DFT results

| compound | symmetry | system | method | remark | result | expt. |
|---|---|---|---|---|---|---|
| orthorhombic Zr4CN | Cmmm, #65 | biaxially strained by +2% in the (010) plane, cell otherwise fixed | PET-OMAD-S (machine-learned potential) | without LO-TO splitting | ω_max(Γ) 597 cm-1 | - |
| hexagonal Sr2PdAgP2 | P-6m2, #187 | - | PET-OMat-S (machine-learned potential) | - | formation energy per atom -0.9 eV per atom | - |
| tetragonal ordered Mg0.25Zn0.75O | P-4m2, #115 | (001) plane strained biaxially by +2% | r2SCAN | - | calculated minimum direct band gap 1.668 eV | Mg0.25Zn0.75O (alloy, wurtzite, P63mc): band gap = 3.8 eV (film, 300 K, optical absorption) |
| orthorhombic B2NP | Pmn21, #31 | - | HSE06 | - | calculated minimum direct band gap 1.734 eV | - |
| tetragonal CrCoPd2 | P4/mmm, #123 | - | HSE06 | doubtful: it relaxed to a cell whose proportions differ from the given one's by over 8% | average volume per atom 15 Å^3/atom | - |
| monoclinic B2Al2PSb2As | C2, #5 | - | PBEsol | - | bulk modulus B 86 GPa | - |
| cubic Lu4C3 | I-43d, #220 | - | r2SCAN | without LO-TO splitting | ω_max(Γ) 567 cm-1 | - |
| FeTaF6 | Fm-3m | -2% uniaxial strain along [001] | r2SCAN | doubtful: the run may have ended in a false, metastable or unconverged electronic or spin state | lowest ω_opt(Γ) (< 0 if imaginary) -903.4 cm-1 | - |
| Cd5HgS4Te2 | P3m1 | - | HISS | - | average volume per atom 28 Å^3/atom | - |
| TiSn2Se6 | P-31m | - | r²SCAN+D3(BJ) | - | average volume per atom 25 Å^3/atom | - |
| orthorhombic MgCuZn | Imma, #74 | - | PBEsol | - | electron-phonon coupling constant λ 0.197; mean free path of electrons at 300 K 25.61 nm | - |
| cubic Gd3ScO | Pm-3m, #221 | - | PBEsol | not the ground state | net spin moment 4.3 μB/atom | - |
| 6H-SiC | - | biaxially strained by +3% in the (11-20) plane, cell otherwise fixed | PBEsol | - | energy difference ΔE with respect to the unstrained lattice 31.73 meV atom⁻¹; mean in-plane stress σ∥ (positive = tensile) 15.45 GPa | - |
| cubic KRb2P | Fm-3m, #225 | - | HSE06 | - | me* 0.17 m₀ | - |
| monoclinic YScInN3 | P2/m, #10 | - | MACE-MPA-0 (machine-learned potential) | - | lowest ω_opt(Γ) (< 0 if imaginary) 79.36 cm-1 | - |
| orthorhombic Sr2Au | Pnnm, #58 | - | PBEsol | - | average volume per atom 40 Å^3/atom | - |
| monoclinic K2H2SSe | Pm, #6 | - | SevenNet-l3i5 (machine-learned potential) | without LO-TO splitting | ω_max(Γ) 2703 cm-1 | - |
| trigonal Y3AsTe2 | P-3m1, #164 | biaxially strained by +1.5% in the (0001) plane, cell otherwise fixed | HSE06 | without LO-TO splitting | ω_max(Γ) 202 cm-1 | - |
| orthorhombic Cu3AsS4 | Pmn21, #31 | - | r2SCAN | without LO-TO splitting | ω_max(Γ) 348 cm-1 | - |
| TlAsF6 | R-3 | -3% biaxial strain in the (11-20) plane | r2SCAN | - | lowest ω_opt(Γ) (< 0 if imaginary) 44.57 cm-1; average high-frequency dielectric constant 2.432; orientationally averaged refractive index in the long-wavelength limit 1.559 | - |
| orthorhombic Co2N | Pnnm, #58 | (001) plane strained biaxially by +0.8% | HSE06 | - | lowest ω_opt(Γ) (< 0 if imaginary) 126.8 cm-1 | - |
| Sn2TiTe6 | P-3m1 | - | r²SCAN+rVV10+SOC | - | density of states N(E) averaged over approximately EF ± 0.2 eV 0.389 states/eV per atom | - |
| SnPtSe4 | Imma | - | evGW0@r²SCAN | - | calculated minimum direct band gap 1.095 eV | - |
| La4Y4BiSb3 | I4mm | - | HSE06 | - | average volume per atom 32 Å^3/atom | - |